Calculated properties

formula; space group; case; lab value; functional; remark; result
LaAlIn2O6; R-3; -; -; SevenNet-0 (machine-learned potential); -; "Hill shear modulus 54.15 GPa; Hill Young's modulus E_H 141.7 GPa; second-order elastic constant C11 232.5 GPa; second-order elastic constant C12 98.59 GPa; second-order elastic constant C13 65.60 GPa; second-order elastic constant C33 194.3 GPa"
CdHgBe5S7; R3m; -; -; GGA-PBEsol; -; "hole conductivity effective mass (directional harmonic mean) 0.722 m_0; Hill shear modulus 41.39 GPa; Hill Young's modulus E_H 106.0 GPa; second-order elastic constant C11 130.3 GPa; second-order elastic constant C12 45.67 GPa"
TaNiAl; Imma; -; -; r²SCAN; without LO-TO splitting; ω_max(Γ) 534 cm-1
barium platinate; Cmcm; -; -; HSE; -; ΔE_f -1.43 eV atom⁻¹
lanthanum dititanate; C2/m; -; La2Ti2O7 (monoclinic perovskite, P21): band gap = 3.8 eV; HSE; -; calculated bandgap 5.72 eV
Ta2Ti4CN2; C2; -; -; BEEF-vdW; doubtful: it includes the strain energy of another functional's geometry; ΔE_f -0.94 eV atom⁻¹
Hf2V3Co; R-3m; uniaxial [11-20] strain of -1%; -; optPBE-vdW; -; "D(E) averaged from about 0.2 eV below to about 0.2 eV above E_F 0.869 states/eV per atom; E_strain 0.706 meV/atom; uniaxial normal stress (compression negative) -1.349 GPa"
FeO; P42/mmc; -; -; MS-B86bl; not the ground state; calculated bandgap 0.00 eV
K2PbHfTe4; P2/m; at p = 0.5 GPa; -; HSE; -; "longest Hf bond length in the first coordination shell 2.959 Å; relative volume change -1.685 %"
bismuth antimonate; Cmc21; -; -; r²SCAN; -; "crystal density 8.190 g/cm^3; nearest-neighbor distance averaged over all atoms 2.008 Å; unit cell dimension a 3.953 Å; lattice constant b 14.82 Å; lattice parameter c 5.466 Å; average distance from the Sb site to its 6 nearest neighbors 1.981 Å"
Sc2SnP; Cmcm; at the lattice parameters of Sc2GaP; -; LAK; -; D(E) averaged from about 0.2 eV below to about 0.2 eV above E_F 0.341 states/eV per atom
Mg3CdSTe3; R3m; -; -; B3LYP; -; wavenumber of the lowest-lying optical phonon at the Brillouin zone centre (negative if imaginary) 53.41 cm-1
V4C3; Cmmm; -; -; r²SCAN; -; "e-ph coupling constant 0.494; mean free path l_e of conduction electrons at room temperature 3.967 nm"
YNi2Si2; I4/mmm; -; -; r²SCAN; -; ΔE_f -0.88 eV atom⁻¹
Pb2GeSSe2; I4mm; at the lattice parameters of Pb2SnSSe2; -; HSE; -; calculated lowest direct band-gap energy E_dir 1.282 eV
TaMoS3Te; P3m1; -; -; HSE06+D3(BJ); -; "second-order elastic constant C33 94.11 GPa; second-order elastic constant C44 18.33 GPa; Poisson's ratio from the Hill-averaged bulk and shear moduli 0.242"
NaLiCdSnS3Se; P1; -; -; evGW0@r²SCAN; -; calculated bandgap 3.21 eV
YWN3; R3c; at p = 10 GPa; -; TM; -; calculated lowest direct band-gap energy E_dir 1.719 eV
TiNb2V2N5; P3m1; -; -; PET-OMAD-S (machine-learned potential); -; mean atomic volume 9.5 A^3/atom
wurtzite aluminium arsenide; -; at p = 4 GPa; AlAs (F-43m) at ambient pressure: volume = 22.67 Å³/atom (diffraction); HSE03; -; mean atomic volume 21.8 A^3/atom
ScCu2O4; I41/a; -; -; GGA-PBEsol; -; "S-wave velocity of the polycrystalline material 3.195 km/s; Θ_D (elastic) 501.1 K"
Au3TeSe3Br; R3m; -; -; SCAN; -; hole conductivity effective mass (directional harmonic mean) 1.021 m_0
K4ZnSb2; R-3m; biaxial ε_∥ = +1%, (10-10) plane; -; GGA-PBEsol; -; wavenumber of the lowest-lying optical phonon at the Brillouin zone centre (negative if imaginary) 26.12 cm-1
In2Al3AsSb4; R3m; -; -; r²SCAN; -; ΔE_f -0.26 eV atom⁻¹
B2 ruthenium monoaluminide; -; +1.5% shear deformation between [001] and [110]; -; GGA-PBEsol; -; "D(E) averaged from about 0.2 eV below to about 0.2 eV above E_F 0.779 states/eV per atom; average band velocity magnitude at E_F 5.651 10⁵ m/s; E_strain 1.269 meV/atom; shearing stress (τ) 2.067 GPa"
Zn5Ag3Al4; Cm; -; -; HSE; -; D(E) averaged from about 0.4 eV below to about 0.4 eV above E_F 0.193 states/eV per atom
PtNi2Co3; P4/mmm; -; -; GGA-PBEsol; -; B_0 239 GPa
Zr3Mn2Pd; P4/mmm; -; -; r²SCAN-L; -; mean atomic volume 17.0 A^3/atom
Ca2PbTe3; Immm; -; -; GGA-PBEsol; -; maximum phonon frequency at Γ (simulation cell) 189.2 cm-1
V3AlC2; P63/mmc; -; -; HSE; -; wavenumber of the lowest-lying optical phonon at the Brillouin zone centre (negative if imaginary) 86.21 cm-1
Sn2TiSiO6; R3; at the lattice parameters of Sn2HfSiO6; -; r²SCAN+rVV10; -; wavenumber of the lowest-lying optical phonon at the Brillouin zone centre (negative if imaginary) 109.6 cm-1
LaAg4Zn2; I4/mmm; -; -; GGA-PBEsol; -; "second-order elastic constant C33 173.6 GPa; second-order elastic constant C44 22.80 GPa; Poisson's ratio from the Hill-averaged bulk and shear moduli 0.365; longitudinal wave speed c_L in a polycrystal 3.799 km/s; S-wave velocity of the polycrystalline material 1.749 km/s; Θ_D (elastic) 222.2 K"